Simulation summary

orthorhombic BaMg₂MnSe₄ (barium magnesium manganese selenide) [No. 63], neutral point defect Krᵢ, 32-atom host supercell by HSE03 -> calculated widest gap near the Fermi level 2.212 eV, calculated gap between filled and empty levels 2.212 eV, net spin moment of the cell 0.000 μB, largest spin moment on one atom 4.400 μB
RaAlO6I [P312], neutral I interstitial, 27-atom cell by DD-r2SCANH (remark: doubtful: the cell's symmetry or starting geometry may have kept it from a lower structure) -> calculated widest gap near the Fermi level 3.269 eV, calculated gap between filled and empty levels 3.269 eV, net spin moment of the cell 1 μB, largest spin moment on one atom 0.628 μB
orthorhombic CrSi₂ (chromium silicide) [No. 70], neutral point defect Si_Cr, 36-atom host supercell by hybrid DFT (HSE06) -> calculated widest gap near the Fermi level 0.282 eV, calculated gap between filled and empty levels 0.282 eV [lab value: undoped CrSi2 (P6222): band gap = 0.3 eV (approximate)]
tetragonal ordered GaP₀.₇₅Sb₀.₂₅ [No. 121], neutral point defect Va_P (site 1 of 2), 32-atom host supercell by hybrid DFT (HSE06) (remark: doubtful: a missing or small moment may come from starting with too little spin, or none) -> calculated widest gap near the Fermi level 0.362 eV, calculated gap between filled and empty levels 0.000 eV, net spin moment of the cell 0.000 μB, largest spin moment on one atom 0.000 μB
triclinic LiZnBO₃ [No. 2], point defect Ge_B (site 2 of 2), 1 out of 8 by DFT (r2SCAN) -> calculated widest gap near the Fermi level 1.455 eV, calculated gap between filled and empty levels 1.334 eV
wolframite-type ScNbO₄ [No. 13], point defect Ba_Sc, 1 out of 4 by hybrid DFT (HSE06) -> calculated widest gap near the Fermi level 2.471 eV, calculated gap between filled and empty levels 2.007 eV, net spin moment of the cell 1 μB, largest spin moment on one atom 0.494 μB [lab value: undoped ScNbO4 (monoclinic wolframite-type, P2/c): band gap = 4.8 eV (powder, UV-vis diffuse reflectance)]
monoclinic Sc₂GaAlN₄ (scandium gallium aluminum nitride) [No. 6], neutral point defect Va_Sc (site 1 of 2), 32-atom host supercell by DD-r2SCANH (remark: doubtful) -> calculated widest gap near the Fermi level 1.812 eV
trigonal Mg₃Nb₆O₁₁ (magnesium niobium oxide) [No. 164], point defect Lu_Mg (6-fold site), 1 out of 6 by hybrid DFT (HSE06) -> calculated widest gap near the Fermi level 0.996 eV, calculated gap between filled and empty levels 0.000 eV
monoclinic Ca₂LaTaO₆ (calcium lanthanum tantalum oxide) [No. 7] by hybrid DFT (HSE06) -> calculated widest gap near the Fermi level 5.796 eV, calculated gap between filled and empty levels 5.796 eV
orthorhombic Fr₄AuBr₃ (francium gold bromide) [No. 65] by DFT (r2SCAN) -> calculated widest gap near the Fermi level 3.448 eV, calculated gap between filled and empty levels 3.448 eV
tetragonal RbLiZnSe₂ (rubidium lithium zinc selenide) [No. 119] by CAM-B3LYP -> calculated widest gap near the Fermi level 5.595 eV, calculated gap between filled and empty levels 5.595 eV
monoclinic Ba₂Cd₂Sb₃ (barium cadmium antimonide) [No. 12] by LMBJ -> calculated widest gap near the Fermi level 0.412 eV, calculated gap between filled and empty levels 0.412 eV
wurtzite CdTe, point defect Ge_Te, 12.5% Ge substitution by DFT (r2SCAN) -> calculated widest gap near the Fermi level 0.794 eV, calculated gap between filled and empty levels 0.000 eV [lab value: CdTe (P63mc): band gap = 1.47 eV (film, UV-Vis absorption)]
monoclinic RbKSb₂S₄ [No. 5], neutral point defect Va_Rb, 32-atom host supercell by DFT (r2SCAN) -> calculated widest gap near the Fermi level 1.907 eV, calculated gap between filled and empty levels 0.000 eV
tetragonal In₂Ga₂AlAs₅ (indium gallium aluminum arsenide) [No. 119], point defect Pb_In, 1 out of 6 by DFT (r2SCAN) -> calculated widest gap near the Fermi level 0.346 eV, calculated gap between filled and empty levels 0.000 eV
chalcopyrite ZnGeAs₂ by GW (G0W0 from HSE06) -> calculated widest gap near the Fermi level 1.242 eV, calculated gap between filled and empty levels 1.242 eV [lab value: band gap = 1.15 eV]
InGa7Te2Se6 [P1], S substituting for Te (next to 1 Ga and 2 In), 1 in 4 by GW (G0W0 from PBE) -> calculated widest gap near the Fermi level 1.146 eV, calculated gap between filled and empty levels 1.146 eV
WMo3Se7Te [Pm], neutral H interstitial, 24-atom cell by TASK -> calculated widest gap near the Fermi level 0.844 eV, calculated gap between filled and empty levels 0.000 eV
orthorhombic MgInGaO₄ (magnesium indium gallium oxide) [No. 74] by hybrid DFT (HSE06) -> calculated widest gap near the Fermi level 3.651 eV, calculated gap between filled and empty levels 3.651 eV
Li2HfTeO6 [R3], neutral Hf vacancy, 70-atom cell by DFT (LDA) -> calculated widest gap near the Fermi level 2.831 eV, calculated gap between filled and empty levels 0.000 eV [lab value: undoped Li2HfTeO6 (R3): band gap = 3.98 eV (powder)]
tetragonal NaLiBa₂H₆ (sodium lithium barium hydride) [No. 123], point defect Cd_Na, 1 out of 4 by hybrid DFT (HSE06) -> calculated widest gap near the Fermi level 2.999 eV, calculated gap between filled and empty levels 0.000 eV
triclinic MgAuF₅ (magnesium gold fluoride) [No. 2], neutral point defect Au_Mg, 28-atom host supercell by DFT-PBEsol (remark: doubtful) -> calculated widest gap near the Fermi level 0.536 eV
CaSnO3 [R-3] by GW (G0W0 from HSE06) -> calculated widest gap near the Fermi level 5.588 eV, calculated gap between filled and empty levels 5.588 eV [lab value: band gap = 4.4 eV (powder, optical absorption)]
kyanite (Al₂SiO₅) by r2SCANh -> calculated widest gap near the Fermi level 7.585 eV, calculated gap between filled and empty levels 7.585 eV [lab value: band gap = 9.4 eV (kyanite, 300 K, normal-incidence specular reflectance)]